First-principles data

scheelite WSrO4 (I4_1/a); optB88-vdW; length of lattice vector a: 5.441 Å; cell length c: 11.985 Å [measured: a = 5.41, c = 11.92 Å (H0_4 type)]
KAsSe2 (Cc); SCAN; length of lattice vector a: 7.802 Å; unit-cell edge length b: 10.670 Å; cell length c: 12.704 Å; lattice parameter β: 108.08 deg
argyrodite-type Ag7AsS6; r²SCAN-L; length of lattice vector a: 10.565 Å [measured: a = 10.475 Å (diffraction)]
NbSbO4 (Pna21); r²SCAN+D3; length of lattice vector a: 5.538 Å; unit-cell edge length b: 4.891 Å; cell length c: 11.862 Å [measured: a = 5.557, b = 4.932, c = 11.795 Å (diffraction, on the paper's own axes)]
double perovskite TaYbBa2O6; r²SCANh; length of lattice vector a: 8.385 Å [measured: a = 8.39 Å (diffraction)]
LuPrSe3 (Cmcm); HSE06+D3; length of lattice vector a: 3.981 Å; unit-cell edge length b: 12.869 Å; cell length c: 9.832 Å [measured: a = 4.005, b = 12.996, c = 9.865 Å (193 K, diffraction, on the paper's own axes)]
Cu2NiSn (Fm-3m); HSE06+D3; length of lattice vector a: 5.915 Å [measured: a = 5.964 Å (diffraction)]
AgTlTe2 (I-4m2); rVV10; length of lattice vector a: 3.601 Å; cell length c: 19.085 Å [measured: a = 3.92, c = 15.22 Å (298 K)]
CuAl2-type FeGe2; r²SCANh; length of lattice vector a: 5.955 Å; cell length c: 4.929 Å [measured: a = 5.909, c = 4.955 Å (CuAl2 type, neutron diffraction)]
NbCuCs2Se4 (Fddd); r²SCAN; length of lattice vector a: 5.801 Å; unit-cell edge length b: 14.768 Å; cell length c: 25.819 Å [measured: a = 5.804, b = 14.486, c = 25.418 Å (293 K, X-ray diffraction, on the paper's own axes)]
L12 PtFe3 (Pm-3m); r²SCAN0; length of lattice vector a: 3.769 Å [measured: a = 3.727 Å (Cu3Au type (L1_2))]
Re4Si7 (Cm); r²SCANh; length of lattice vector a: 23.096 Å; unit-cell edge length b: 3.130 Å; cell length c: 8.268 Å; lattice parameter β: 92.83 deg
layered monoclinic GeS2; PBE+D3; length of lattice vector a: 6.723 Å; unit-cell edge length b: 16.133 Å; cell length c: 11.272 Å; lattice parameter β: 90.97 deg [measured: a = 6.695, b = 16.037, c = 11.423 Å (monoclinic layered, single crystal, 300 K, single-crystal X-ray diffraction, on the paper's own axes)]
Al3Pd2Sm (P6/mmm); MS2; length of lattice vector a: 5.381 Å; cell length c: 4.206 Å [measured: a = 5.413, c = 4.2 Å (diffraction)]
layered LiCoO2 (R-3m); revPBE; length of lattice vector a: 2.869 Å; cell length c: 14.194 Å [measured: a = 2.805, c = 14.06 Å (hexagonal layered)]
zinc-blende InSb; LDA; length of lattice vector a: 6.450 Å [measured: a = 6.48 Å (cubic)]
ZnErCsSe3 (Cmcm); rev-vdW-DF2; length of lattice vector a: 4.109 Å; unit-cell edge length b: 15.798 Å; cell length c: 10.807 Å [measured: a = 4.117, b = 15.816, c = 10.857 Å (153 K, diffraction, on the paper's own axes)]
Li2SiO3 (Cmc2_1); r²SCAN0; length of lattice vector a: 9.307 Å; unit-cell edge length b: 5.333 Å; cell length c: 4.632 Å [measured: a = 9.394, b = 5.404, c = 4.649 Å (298 K, diffraction, on the paper's own axes)]
cubic TiBaO3 (Pm-3m); RPBE; length of lattice vector a: 4.055 Å [measured: a = 4.01 Å (cubic, above 120 C)]
B2 AuCs; PBEsol; length of lattice vector a: 4.164 Å [measured: a = 4.263 Å (X-ray diffraction)]
YbB6 (Pm-3m); r²SCAN0; length of lattice vector a: 4.125 Å [measured: a = 4.148 Å (polycrystal)]
Cr3Si-type AlNb3; r²SCANh; length of lattice vector a: 5.170 Å [measured: a = 5.187 Å (A15, pressed powder fired in helium)]
Cs2CO3 (P2_1/c); PBE+D3; length of lattice vector a: 6.194 Å; unit-cell edge length b: 10.451 Å; cell length c: 8.031 Å; lattice parameter β: 96.39 deg
rhombohedral Ni3S2; optB88-vdW; length of lattice vector a: 5.744 Å; cell length c: 7.112 Å [measured: a = 5.747, c = 7.135 Å (diffraction)]
ScGdS3 (Pnma); HSEsol; length of lattice vector a: 7.008 Å; unit-cell edge length b: 9.409 Å; cell length c: 6.340 Å [measured: a = 7.036, b = 9.457, c = 6.383 Å (diffraction, on the paper's own axes)]
Fe2TiO4 (Imma); PBE+D3 (remark: D3 may have made this false); length of lattice vector a: 5.810 Å; unit-cell edge length b: 5.993 Å; cell length c: 8.506 Å
skutterudite IrSb3; BLYP; length of lattice vector a: 9.585 Å [measured: a = 9.25 Å (skutterudite, 300 K, powder XRD Rietveld)]
smithsonite (ZnCO3) (R-3c); vdW-DF2; length of lattice vector a: 4.777 Å; cell length c: 15.437 Å [measured: a = 4.66, c = 14.99 Å (smithsonite)]
Mg7Si4O16H2 (C2); MS2; length of lattice vector a: 10.187 Å; unit-cell edge length b: 11.579 Å; cell length c: 5.657 Å; lattice parameter β: 126.41 deg
wittichenite Cu3BiS3; revPBE; length of lattice vector a: 6.811 Å; unit-cell edge length b: 8.229 Å; cell length c: 10.459 Å [measured: a = 6.706 Å (300 K, powder XRD, on the paper's own axes)]
GdFeO3-type ZrBaS3; vdW-DF2; length of lattice vector a: 7.285 Å; unit-cell edge length b: 10.221 Å; cell length c: 7.180 Å [measured: a = 7.061, b = 9.977 Å (distorted perovskite, Pnma setting, powder XRD, on the paper's own axes)]
Re3B (Cmcm); BLYP; length of lattice vector a: 2.932 Å; unit-cell edge length b: 9.513 Å; cell length c: 7.463 Å [measured: a = 2.89, b = 9.313, c = 7.258 Å (diffraction, on the paper's own axes)]